Computed values

Q: What does HSE06@PBE give for H₄Li₂Pd [I4/mmm] ((001) in-plane biaxial strain of +3%, no out-of-plane cell relaxation)?
A: The computed band gap is 2.5 eV.

Task: estimate the PET-OMat-S+D3(BJ) (machine-learned potential) result for W3MoS8 [Pmm2] (-0.5% biaxial strain in the (010) plane).
Answer: atomic volume 17 Å³ per atom

Q: What does PBE give for InGaSb2 [P3m1]?
A: The a-axis lattice constant is 4.533 Å, the lattice constant c is 7.476 Å, the mass per unit volume is 5.343 g/cc, the average nearest-neighbor distance is 2.745 Å and the smallest separation between any gallium atom and another atom is 2.704 Å.

Q: What does PBE give for ordered Mg₀.₂₅Zn₀.₇₅O [P3m1]?
A: The computed band gap is 1.2 eV.
In the lab, Mg0.25Zn0.75O (alloy, wurtzite, P63mc) shows a band gap of 3.8 eV (film, 300 K, optical absorption).

Task: estimate the PBEsol result for ordered Sn₀.₅Si₀.₅O₂ [P321] (constrained to the GeSiO₄ lattice).
Answer: hole effective mass m_h* harmonically averaged over directions 1.157 mₑ

Q: What does PBEsol give for 15R-SZn [R3m] (at a pressure of 3 GPa)?
A: The lowest Γ-point phonon frequency excluding acoustic modes (imaginary reported as negative) is 46.74 cm^-1.

Task: estimate the PBE result for Co₄Cr₄Ge₇ [I4/mmm].
Answer: highest spin magnetic moment among all atomic sites 2.620 Bohr magnetons

Q: What does rigid-ion Morse (force field) give for BaCaO₆Zr₂ [Imm2]?
A: The atomic volume is 14 Å³ per atom.